trigonal CsTlHfF₆ (P3m1, No. 156) was studied in PBE (remark: doubtful), where its electron effective mass m* equals 1.06 m₀. Within r2SCAN, a sheet of WZrS4 (on the lattice of WMoS4) is found to have a density of states N(E) averaged over approximately E_F ± 0.2 eV of 0.489 states/eV per atom. Within RPBE+D3, monoclinic ordered AlP₀.₅As₀.₅ (Pm, No. 6) is found to have a calculated lowest direct bandgap of 1.466 eV. trigonal InGaAlAs₃ (P3m1, No. 156) was studied in PBEsol, where its atomic volume equals 25 A^3/atom. wurtzite GaN (+3% biaxial strain in the (11-20) plane, other dimensions held) was studied in PBE+D3, where its E_strain equals 25.71 meV per atom and its mean in-plane stress (negative in compression) equals 11.04 GPa. hP12-WB₂ was studied in PBE (remark: doubtful: it includes the strain energy of another functional's geometry), where its enthalpy of formation equals -0.3 eV per atom. hexagonal Lu₂O₃ was studied in WC, where its calculated lowest direct bandgap equals 3.749 eV. In the lab, Lu2O3 (Ia-3) shows a band gap of 5.79 eV (optical spectra). Within PBE, orthorhombic Li₂PdO₂ (Immm, No. 71) (+3% biaxial strain in the (100) plane) is found to have an a of 2.980 Å, a length of lattice vector b of 3.910 Å, a unit-cell parameter c of 9.533 Å, a crystal density of 4.553 g cm⁻³, an average distance from each atom to its closest neighbor of 2.022 Å and a min. O–1NN distance of 2.012 Å. In the lab, Li2PdO2 (Immm) shows a = 2.975, b = 3.74, c = 9.354 Å (diffraction, on the paper's own axes). In the lab, unstrained Li2PdO2 (Li2CuO2 type, Immm) shows a density of 4.85 g/cm³ (single crystal, X-ray density, single-crystal X-ray diffraction). monoclinic ordered Sc₀.₈₇₅In₀.₁₂₅N (C2/m, No. 12) (+2.25% uniaxial strain along [010]) was studied in LDA, where its harmonic mean of the directional hole effective masses equals 0.385 m₀. orthorhombic SnO (Pmn2₁, No. 31) (+2% uniaxial strain along [001]) was studied in PBE+D3(BJ), where its harmonic mean of the directional hole effective masses equals 0.878 m₀. Within optB88-vdW, PtPdTe2S2 (Pm) (+0.8% biaxial strain in the (001) plane) is found to have a density of states N(E) averaged over approximately E_F ± 0.2 eV of 0.353 states/eV per atom, an E_strain of 0.394 meV per atom and a mean in-plane stress (negative in compression) of 0.754 GPa. hexagonal Cr₃Pt (P6₃/mmc, No. 194) was studied in r2SCAN, where its density of states N(E) averaged over approximately E_F ± 0.2 eV equals 0.998 states/eV per atom. tetragonal BaTiO3 (P4mm) (at 8 GPa) was studied in PBEsol, where its lowest zone-center optical phonon frequency (negative if imaginary) equals -54.18 cm-1. tetragonal PbGe₄S₅ (I4/mmm, No. 139) was studied in vdW-DF-C09 (remark: doubtful: the gap is so narrow that the bands may be crossed or inverted), where its calculated lowest direct bandgap equals 0.063 eV. cubic Ag₂SeBr₆ (Fm-3m, No. 225) was studied in PBE, where its enthalpy of formation equals -0.1 eV per atom. Within PBEsol, monoclinic Ta₂W₂NbC₅ (C2, No. 5) (at 8 GPa) is found to have a density of states N(E) averaged over approximately E_F ± 0.2 eV of 0.574 states/eV per atom. monoclinic Mn₃Co₂Ni₇ (P2/m, No. 10) (+0.8% biaxial strain in the (001) plane) was studied in MACE-MPA-0 (machine-learned potential), where its E_strain equals 1.664 meV per atom and its mean in-plane stress (negative in compression) equals 2.887 GPa. Within GW (G0W0@PBE), tetragonal CaMgCl₄ (P4/mmm, No. 123) is found to have a calculated bandgap of 5.6 eV. Within PBE, trigonal MgCd₃S₂Te₂ (P3m1, No. 156) is found to have an enthalpy of formation of -0.7 eV per atom. wurtzite InN (P6₃mc, No. 186) (-1% uniaxial strain along [0001]) was studied in AM05, where its atomic volume equals 15 A^3/atom. Experiment gives unstrained InN (P63mc) a volume of 15.39 Å³/atom (diffraction). cubic TiMoCo₄ (F-43m, No. 216) was studied in LDA (VWN), where its density of states N(E) averaged over approximately E_F ± 0.2 eV equals 1.736 states/eV per atom and its max. atomic spin moment m_s equals 0.000 μB. Within PBE, beta-V₂N is found to have a density of states N(E) averaged over approximately E_F ± 0.2 eV of 0.567 states/eV per atom. Within PBEsol, orthorhombic Ca₂Pd₂Ge (Fdd2, No. 43) (-0.5% biaxial strain in the (100) plane) (remark: doubtful) is found to have a density of states N(E) averaged over approximately E_F ± 0.2 eV of 0.310 states/eV per atom. HfTiO4 (I-4m2) was studied in PBE, where its harmonic mean of the directional hole effective masses equals 2.551 m₀. Within r2SCAN, triclinic K₂Li₈NbVO₁₀ (P1, No. 1) (remark: doubtful: it includes the strain energy of another functional's geometry) is found to have an enthalpy of formation of -2.3 eV per atom. rhombohedral CdHgSeTe (R3m, No. 160) (at 2 GPa) was studied in LDA, where its calculated bandgap equals 0.0 eV. Within PBE, orthorhombic In₂GaP₃ (C222₁, No. 20) is found to have an electron effective mass m* of 0.06 m₀. Within HSE06, cubic Mn₃GaN (Pm-3m, No. 221) is found to have a net magnetization of 1.9 μB/atom. Within PET-OMat-S (machine-learned potential), ZrB12 (Fm-3m) is found to have an enthalpy of formation of -0.2 eV per atom. A sheet of Mo2S3Se was studied in PBEsol (remark: doubtful), where its ionization potential (IP) equals 6.0 eV. monoclinic Ge₄SSe₂Te (Pm, No. 6) (-1% uniaxial strain along [010]) was studied in rev-vdW-DF2, where its longest center-to-vertex distance in the Se coordination polyhedron equals 2.609 Å and its ⟨ε_⊥⟩ equals 0.405 %. MnP-type NiSi (Pnma) (-1.5% biaxial strain in the (001) plane) was studied in LAK, where its density of states N(E) averaged over approximately E_F ± 0.2 eV equals 0.254 states/eV per atom.